Computed values

Compound & Symmetry & Case & Method & Volume per atom [Å³/atom] & measured \\
\hline
TaAs$_2$ & No. 12 & - & GGA-PBE & 18.3 & - \\
Al$_2$AsP & No. 156 & (3,3) superlattice & MACE-MPA-0 (machine-learned potential) & 22.1 & - \\
BaSrO$_4$ & No. 12 & (2,2) superlattice & SevenNet-0 (machine-learned potential) & 20.0 & - \\
Cd3ZnS2TeSe & Pm & 1 + 1 superlattice & PET-MAD-S 1.6 (machine-learned potential) & 26.9 & - \\
ScBN$_2$ & No. 156 & - & PET-OMAD-S (machine-learned potential) & 10.0 & - \\
BaSrTi$_2$O$_6$ & No. 123 & (1,1) superlattice & GGA-PBEsol & 12.2 & - \\
Cd$_2$AsCl & No. 156 & - & PET-MAD-S 1.6 (machine-learned potential) & 29.4 & - \\
SnGeSeS & Pm & 3 + 3 superlattice & GGA-PBEsol & 23.4 & - \\
B3 MgO & - & - & GGA-PBEsol & 12.0 & MgO (Fm-3m): volume = 9.35 Å³/atom (300 K, diffraction) \\
Ag$_2$In$_5$Sn & No. 99 & - & GGA-PBEsol & 22.7 & - \\
In$_2$AlGaAs$_4$ & No. 6 & (1,1) superlattice & r2SCAN meta-GGA & 25.5 & - \\
monoclinic Al2 Ga1 In1 P4 & Pm & periodic 2/2 multilayer & DFT-LDA & 21.1 & - \\